Calculated properties

## Sr2Pd (space group I4/mcm, no. 140)
r2SCAN results
density of states within about 0.2 eV of the Fermi level: 0.458 states/eV per atom
Drude plasma energy (mean over directions): 2.497 eV
Drude plasma energy (in the basal plane): 2.344 eV
Drude plasma energy (along c): 2.777 eV
resistivity times mean free path, ρλ (mean over directions): 36.12 10⁻¹⁶ Ω m²
resistivity times mean free path, ρλ (in the basal plane): 44.33 10⁻¹⁶ Ω m²

## hexagonal ZrO (space group P-62m, no. 189)
BLYP results
remark: without LO-TO splitting
top optical phonon: 482 cm⁻¹

## InGa3AlP5 (space group R3m, no. 160)
SevenNet-l3i5 (machine-learned potential) results
volume: 21.8 Å³ per atom

## Nb4AuSiC2 (space group P-6m2, no. 187)
PBEsol+DMFT results
largest lasting moment of a d shell in the paramagnet: 0.068 μB
largest instantaneous moment of a d shell: 1.692 μB
mass enhancement of the quasiparticles: 1.065

## In2Al2N3Sb (space group Pm, no. 6), -1.5% isotropic strain within the (100) plane
HSE06 results
volume: 16.1 Å³ per atom

## Rb4K2Au4BrCl (space group Imm2, no. 44)
PBEsol+D3 results
energy of formation: -0.72 eV per atom

## Ga2Al2BAs5 (space group R3m, no. 160), +1.5% isotropic strain within the (10-10) plane
r²SCAN+rVV10 results
volume: 21.3 Å³ per atom

## Tl2AlH5 (space group P4/mmm, no. 123)
HSE12 results
computed band gap: 1.73 eV

## Ti2Si (space group Immm, no. 71)
r2SCAN results
volume: 15.3 Å³ per atom

## Cu5NiSn3Sb3 (space group R3)
TPSS results
remark: doubtful: it includes the strain energy of another functional's geometry
energy of mixing from Ni2SnSb and Cu2SnSb in the P-6m2 structure: 1.562 meV/atom

## CS2 (space group Cmce, no. 64), P = 3 GPa
HSE06+D3 results
lowest optical phonon at the zone centre (negative if imaginary): 52.55 cm⁻¹

## In5AlSb6 (space group R3, no. 146)
PBEsol results
remark: without LO-TO splitting
top optical phonon: 287 cm⁻¹

## ordered Ga0.2Al0.8P (space group I-4, no. 82), +1.6% isotropic strain within the (001) plane
PET-OMAD-S+D3(BJ) (machine-learned potential) results
mean lattice thermal conductivity at 300 K: 34.24 W/(m K)
lattice thermal conductivity across the c axis at 300 K: 35.20 W/(m K)
lattice thermal conductivity along the c axis at 300 K: 32.33 W/(m K)
mean lattice thermal conductivity at 300 K with a single isotope of each element: 34.82 W/(m K)

## CaAgN (space group P4_2/mmc, no. 131)
SCAN results
remark: doubtful: it includes the strain energy of another functional's geometry
energy of formation: -0.37 eV per atom

## MgPt2Al (space group I4/mmm, no. 139)
AM05+SOC results
computed band gap: 0.00 eV

## Sc4PdNi2Cu (space group R-3m, no. 166), [0001]–[1-100] shear strain: +4.5%
HSE06 results
computed band gap: 0.00 eV

## LaBiCu2O2Te2 (space group P4mm, no. 99)
WC results
density of states within about 0.2 eV of the Fermi level: 0.096 states/eV per atom

## ordered Zn0.5Cd0.5P2 (space group Pc, no. 7)
LDA results
remark: doubtful
hole mass (harmonic mean over directions): 0.572 m_e

## Mg2Zn2S3Te (space group P3m1, no. 156)
PBEsol results
remark: doubtful: the gap is so narrow that the bands may be crossed or inverted
computed band gap: 0.06 eV

## TaWCSe2 (space group P3m1)
r²SCAN+D3(BJ) results
volume: 16.7 Å³ per atom

## AgGaSe2 (space group P-4m2)
SevenNet-l3i5 (machine-learned potential) results
remark: without LO-TO splitting
top optical phonon: 239 cm⁻¹
measured: AgGaSe2 (I-42d): highest zone-centre phonon 252 cm⁻¹ (by infrared spectroscopy)

## Cd2Zn2SSe3 (space group P3m1, no. 156)
LDA results
mean electron mass: 0.08 electron masses

## ordered Ge0.5Si2.5C (space group Pmm2, no. 25), +2.4% [100] uniaxial strain
AM05 results
computed band gap: 0.00 eV

## TaTiSi (space group P-62m), on the lattice of ZrTiSi
PBEsol results
remark: doubtful
resistivity at 300 K: 150.6 μΩ cm